Computed values

compound, symmetry, system, functional, cell volume per atom [Å³ per atom], experimental value
CaSnN2, Pna21, -, HSE06, 16.4, -
monoclinic Na2BiNbO6, "P2_1/c, No. 14", -, r2SCAN, 12.2, -
rhombohedral ScAlO3, "R-3, No. 148", -, HSE06+D3, 9.8, "ScAlO3 (Pnma): volume 9.30 Å³/atom (293 K, diffraction)"
monoclinic Ta12Nb3Hg3N7, "C2/m, No. 12", -, r2SCAN, 14.6, -
Ta3Be2B4, C2/m, -, r2SCAN, 9.6, -
cubic Sr32Te31, "Pm-3m, No. 221", spin polarisation off, r²SCAN+rVV10, 37.5, -
RbAgUS3, Cmcm, -, r²SCAN+rVV10, 25.7, "volume 25.76 Å³/atom (153 K, diffraction)"
orthorhombic Pb3SnO5, "Pmc2_1, No. 26", -, r2SCAN, 17.6, -
trigonal KSc24B12Sb6N15, "P-31m, No. 162", -, PBEsol, 13.8, -
W3Mo3Al2, R32, -, r2SCAN, 15.2, -
tetragonal Co5Pt4Ge, "P4/m, No. 83", -, r2SCAN, 13.4, -
La2LuZr4S10, Cmcm, -, r2SCAN, 21.2, -
trigonal BiBeO(PO4), "P3_1, No. 144", -, r2SCAN, 11.6, -
GeSi7, I213, -, r²SCAN+rVV10, 20.3, -
cubic Zr6Al2O, "Fm-3m, No. 225", -, r2SCAN, 19.2, -
Fe3CoB8, Pm, -, r2SCAN, 7.1, -
monoclinic Sr3SnSe2S2, "Cm, No. 8", -, r²SCAN+rVV10, 28.8, -
SnTeO4F2, P21/c, -, r²SCAN+rVV10, 11.8, -
Hf2Nb3Si4, Pnma, -, r2SCAN, 16.4, -
orthorhombic Ca2SnO4, "Pbam, No. 55", -, r2SCAN, 13.0, volume 13.02 Å³/atom (diffraction)
monoclinic Ca2Co3O8, "P2/c, No. 13", -, r²SCAN+U, 11.1, -
V4O5, I4/m, -, HSE06, 10.0, -
TiO2(B), C2/m, -, HSE06, 11.8, TiO2 (P42/mnm): volume 10.41 Å³/atom (diffraction)
tetragonal TlAgCd2As2S6, "I-42m, No. 121", -, r²SCAN+rVV10, 24.2, -